First-principles data

rock-salt HgS (Fm-3m), at 4 GPa by DFT (PBEsol) => cell volume per atom 19.6 A^3/atom [experiment: HgS (F-43m) at ambient pressure: volume = 25.05 Å³/atom (diffraction)]
In5Ga2PAs6 (R3m) by PBE+D3(BJ) => cell volume per atom 26.8 A^3/atom
V3Mn3Sn2 (Pm) by MACE-MPA-0 (machine-learned potential) => cell volume per atom 14.9 A^3/atom
Zr2Nb6C3N5 (P3m1), ε_biax = +3% in the (0001) plane by DFT (PBE) => cell volume per atom 12.1 A^3/atom